DFT results

Crystal  Space group  Functional  Remark  Result  experimental value
InN  -  GFN1-xTB (tight binding)  -  elastic modulus C44 22.85 GPa; Hill-averaged Poisson ratio 0.335; Vickers hardness (empirical model) 4.313 GPa; aggregate compressional wave velocity V_P 4.326 km/s; v_t (polycrystal) 2.156 km/s; Θ_D (elastic) 277.9 K  Vickers hardness 11.2 GPa, Debye temperature 674 K (300 K); InN (P63mc): C44 55 GPa (film, grazing-incidence inelastic x-ray scattering)
hexagonal Ta₆BSi₂  P6̄2m  PET-OMat-S (machine-learned potential)  -  elastic modulus C44 136.3 GPa; Hill-averaged Poisson ratio 0.261; aggregate compressional wave velocity V_P 5.193 km/s; v_t (polycrystal) 2.953 km/s; Θ_D (elastic) 391.8 K  -
tetragonal TaW₂Co₂  I4/mmm  EAM (force field)  -  elastic modulus C44 97.34 GPa  -
tetragonal Ni₈In₂Se  P4/mmm  PET-OMat-S (machine-learned potential)  -  elastic modulus C44 68.93 GPa; Hill-averaged Poisson ratio 0.340; aggregate compressional wave velocity V_P 4.958 km/s; v_t (polycrystal) 2.441 km/s; Θ_D (elastic) 345.5 K  -
trigonal MnCdTe₂  P3̄m1  PET-OMat-S (machine-learned potential)  -  elastic modulus C44 6.72 GPa; Hill-averaged Poisson ratio 0.399; aggregate compressional wave velocity V_P 3.055 km/s; v_t (polycrystal) 1.253 km/s; Θ_D (elastic) 141.2 K  -
beta′-AgCd  -  SCAN  -  elastic modulus C44 55.88 GPa  -
Fe3Co2Ni  P-3m1  EAM (force field)  -  elastic modulus C44 52.90 GPa; Hill-averaged Poisson ratio 0.342; aggregate compressional wave velocity V_P 5.438 km/s; v_t (polycrystal) 2.665 km/s; Θ_D (elastic) 395.7 K  -
PtCu2Al  R-3m  PET-OMat-S (machine-learned potential)  -  elastic modulus C44 49.12 GPa; Hill-averaged Poisson ratio 0.333; aggregate compressional wave velocity V_P 4.669 km/s; v_t (polycrystal) 2.335 km/s; Θ_D (elastic) 326.1 K  -
wurtzite InAs  -  GFN1-xTB (tight binding)  -  elastic modulus C44 11.50 GPa; Hill-averaged Poisson ratio 0.374; Vickers hardness (empirical model) 2.198 GPa; aggregate compressional wave velocity V_P 3.592 km/s; v_t (polycrystal) 1.611 km/s; Θ_D (elastic) 178.0 K  InAs (F-43m): Poisson's ratio 0.3, Knoop hardness 380 kgf/mm² (25 g load, orientation-dependent), longitudinal speed of sound 4.2 km/s, transverse speed of sound 2.35 km/s; InAs (sphalerite, F-43m): Debye temperature 249 K
InAl2N2As  P3m1  PET-OMat-S (machine-learned potential)  -  elastic modulus C44 53.57 GPa; Hill-averaged Poisson ratio 0.290; Vickers hardness (empirical model) 7.705 GPa; aggregate compressional wave velocity V_P 6.085 km/s; v_t (polycrystal) 3.312 km/s; Θ_D (elastic) 435.0 K  -
rhombohedral Nb₃N₂  R3̄m  PET-MAD-S 1.6 (machine-learned potential)  -  elastic modulus C44 74.14 GPa; Hill-averaged Poisson ratio 0.373; aggregate compressional wave velocity V_P 6.251 km/s; v_t (polycrystal) 2.811 km/s; Θ_D (elastic) 405.9 K  -
InGaNAs  P3m1  SevenNet-l3i5 (machine-learned potential)  -  elastic modulus C44 17.58 GPa; Hill-averaged Poisson ratio 0.336; Vickers hardness (empirical model) 3.674 GPa; aggregate compressional wave velocity V_P 4.129 km/s; v_t (polycrystal) 2.052 km/s; Θ_D (elastic) 254.1 K  -
cubic LuCu₂Tl  Fm3̄m  vdW-DF-cx  -  elastic modulus C44 69.19 GPa; Hill-averaged Poisson ratio 0.316; aggregate compressional wave velocity V_P 3.709 km/s; v_t (polycrystal) 1.926 km/s; Θ_D (elastic) 248.2 K  -
tetragonal Ba₂TiTaO₆  P4/mmm  MACE-MPA-0 (machine-learned potential)  -  elastic modulus C44 88.73 GPa  -
LuSi2NbO8  I-4m2  MACE-MPA-0+D3(BJ) (machine-learned potential)  -  elastic modulus C44 87.98 GPa; Hill-averaged Poisson ratio 0.306; aggregate compressional wave velocity V_P 7.686 km/s; v_t (polycrystal) 4.064 km/s; Θ_D (elastic) 608.2 K  -
rock-salt LaTe  Fm3̄m  GGA-PBEsol  -  elastic modulus C44 6.68 GPa; Hill-averaged Poisson ratio 0.341  -
CsPbI3  Pm-3m  LDA  -  elastic modulus C44 3.56 GPa; Hill-averaged Poisson ratio 0.321; aggregate compressional wave velocity V_P 2.468 km/s; v_t (polycrystal) 1.268 km/s; Θ_D (elastic) 117.9 K  -
trigonal AgInSe₂  P3m1  PET-OMat-S (machine-learned potential)  -  elastic modulus C44 10.57 GPa; Hill-averaged Poisson ratio 0.371; aggregate compressional wave velocity V_P 3.254 km/s; v_t (polycrystal) 1.474 km/s; Θ_D (elastic) 160.5 K  AgInSe2 (I-42d): longitudinal speed of sound 3.3 km/s (by ultrasonic resonance interference, on a polycrystal), transverse speed of sound 1.51 km/s (by ultrasonic resonance interference, on a polycrystal); AgInSe2 (chalcopyrite, I-42d): Debye temperature 138 K (single crystal)
trigonal NiRhAsBi  P3m1  PET-OMat-S (machine-learned potential)  -  elastic modulus C44 27.77 GPa; Hill-averaged Poisson ratio 0.409; aggregate compressional wave velocity V_P 3.757 km/s; v_t (polycrystal) 1.471 km/s; Θ_D (elastic) 188.9 K  -
rhombohedral ordered Cd₀.₅Zn₀.₅Si₀.₅Ge₀.₅O₃  R3  MACE-MPA-0 (machine-learned potential)  -  elastic modulus C44 23.77 GPa; Hill-averaged Poisson ratio 0.289; aggregate compressional wave velocity V_P 5.522 km/s; v_t (polycrystal) 3.007 km/s; Θ_D (elastic) 444.1 K  -
La4Hf3O12  R-3  MACE-MPA-0 (machine-learned potential)  -  elastic modulus C44 74.62 GPa; Hill-averaged Poisson ratio 0.287; aggregate compressional wave velocity V_P 5.467 km/s; v_t (polycrystal) 2.987 km/s; Θ_D (elastic) 413.7 K  -
trigonal Fe₃Co₁₀Pd  P3m1  SevenNet-l3i5 (machine-learned potential)  -  elastic modulus C44 88.48 GPa  -
Na6AsBi  P-6m2  PBE+D3(BJ)  doubtful  elastic modulus C44 8.69 GPa; Hill-averaged Poisson ratio 0.268; aggregate compressional wave velocity V_P 3.392 km/s; v_t (polycrystal) 1.911 km/s; Θ_D (elastic) 211.3 K  -
trigonal TiMo₂NbCo₈  P3m1  SevenNet-l3i5 (machine-learned potential)  -  elastic modulus C44 51.23 GPa  -
trigonal Au₃Cu₃Sn₅In  P3m1  MACE-MPA-0 (machine-learned potential)  -  elastic modulus C44 22.08 GPa; Hill-averaged Poisson ratio 0.383; aggregate compressional wave velocity V_P 3.116 km/s; v_t (polycrystal) 1.355 km/s; Θ_D (elastic) 163.6 K  -
Au  -  r²SCAN  -  elastic modulus C44 29.86 GPa  C44 42 GPa (fcc, 298 K)
rhombohedral BiMn₂InO₆  R3  CHGNet 0.3.0 (machine-learned potential)  -  elastic modulus C44 33.43 GPa; Hill-averaged Poisson ratio 0.353; aggregate compressional wave velocity V_P 4.449 km/s; v_t (polycrystal) 2.123 km/s; Θ_D (elastic) 305.5 K  -
hexagonal NaCaP  P6̄2m  PET-OMAD-S+D3(BJ) (machine-learned potential)  -  elastic modulus C44 39.38 GPa; Hill-averaged Poisson ratio 0.199; aggregate compressional wave velocity V_P 6.275 km/s; v_t (polycrystal) 3.847 km/s; Θ_D (elastic) 458.3 K  -
trigonal ordered In₀.₂₅Ga₀.₇₅Se  P3m1  SevenNet-0+D3(BJ) (machine-learned potential)  -  elastic modulus C44 8.23 GPa; Hill-averaged Poisson ratio 0.288  -
trigonal RuPdNiSi₆  P3m1  MACE-MPA-0 (machine-learned potential)  -  elastic modulus C44 28.69 GPa  -
rhombohedral FeIr₃Sn₄  R3  PET-OMat-S (machine-learned potential)  not the ground state  elastic modulus C44 48.85 GPa  -
tetragonal Fe₉Ga₂Ge  I4/mmm  PET-OMat-S (machine-learned potential)  -  elastic modulus C44 120.6 GPa  -